HSE06@PBE gives ZnGa2S4 [I-42m] a calculated band gap of 3.1 eV.
PBE0 predicts that Cu3AgI4 [P-43m] has a calculated band gap of 3.2 eV.
DFT (LDA) gives PbSnO2 [Imma] a calculated band gap of 0.9 eV.
DFT-PBE predicts that the (100) surface of LaScSb [I4/mmm] (9.0 Å film) has a calculated band gap of 0.0 eV.
GFN1-xTB (tight binding) gives Ge3Si5 [Amm2] a calculated band gap of 0.2 eV.
DFT-HSE06 gives WMoSe4 [Pmmn] a calculated band gap of 1.3 eV. When Mo0.5W0.5Se2 (monolayer, P63/mmc) is measured, the optical gap is 1.63 eV (monolayer, 12 K, photoluminescence).
PBE0@PBE predicts that the (110) surface of zinc-blende GaN [F-43m] (9.5 Å film) has a calculated band gap of 3.5 eV. In experiments on bulk GaN (zincblende, F-43m), the band gap is 3.23 eV (direct, modulated photoreflectance).
DFT-PBEsol gives the (11-20) surface of Sn2SSe [R-3m] (thickness t = 8.3 Å) a calculated band gap of 0.7 eV.